r2SCAN predicts that BaAu2PbTe4 (space group I222) (on the lattice of BaAu2GeTe4) has a lowest optical phonon at the zone centre (negative if imaginary) of 16.56 cm⁻¹.
Experiment gives unstrained BN (hexagonal layered (h-BN), P63/mmc) a highest zone-centre phonon of 1365 cm⁻¹ (powder, Raman spectroscopy). r2SCAN+rVV10 predicts that h-BN (space group P63/mmc) (+2.4% shear strain between [11-20] and [0001]) (remark: doubtful: differences from other cells or methods may come from unequal k-meshes, smearings or other settings; without LO-TO splitting) has a highest zone-center phonon frequency of 1371 cm-1.
PET-OMat-S (machine-learned potential) gives CaSnTe2 (space group R-3m, no. 166) a lowest optical phonon at the zone centre (negative if imaginary) of 59.88 cm⁻¹.
r2SCAN gives CsH2I (space group Pmmn, no. 59) a longest distance from Cs to its first shell of neighbours of 4.254 Å.
PBEsol gives Hf3RuZn2 (space group P4/mmm, no. 123) a bulk modulus of 149 GPa.
PBEsol gives half-Heusler TaIrGe a volume of 17.6 Å³/atom.
rev-vdW-DF2 predicts that 1T-germanium diiodide (remark: without LO-TO splitting) has a highest zone-center phonon frequency of 171 cm-1.
r2SCAN predicts that Ti4Ru3Cu (space group Pmmm, no. 47) (remark: without LO-TO splitting) has a highest zone-center phonon frequency of 301 cm-1.
PET-OMAD-S (machine-learned potential) predicts that Ti5Nb (space group P-62m, no. 189) has a lowest optical phonon at the zone centre (negative if imaginary) of 97.78 cm⁻¹.
PBEsol predicts that AgGaSeTe (space group Cc, no. 9) (at 3 GPa) has a calculated band gap of 0.38 eV.
r2SCAN-L gives ordered CdS0.75Se0.25 (space group I4/mmm, no. 139) (+1% uniaxial strain along [100]) a calculated smallest direct gap of 1.072 eV.
HSE06 predicts that TlAlS2 (space group C2/c, no. 15) (remark: doubtful: it relaxed to a cell whose proportions differ from the given one's by over 8%; without LO-TO splitting) has a highest zone-center phonon frequency of 509 cm-1.
r2SCAN gives PbGe2 (space group Imm2, no. 44) (on the lattice of SnGe2) a mean distance to the nearest neighbour of 2.506 Å and a mean distance from the Pb site to its 4 nearest neighbours of 2.666 Å.
r2SCAN-L predicts that Hf2AlN MAX phase (space group P63/mmc) has a volume of 15.6 Å³/atom.
r2SCAN+D3(BJ) gives NSe (space group C2/c) (at 2 GPa) a volume of 16.5 Å³/atom.
DD-RSH-CAM predicts that ordered Ba0.25Ca0.75Se (space group P4/mmm, no. 123) (at 6 GPa) has a calculated band gap of 3.13 eV.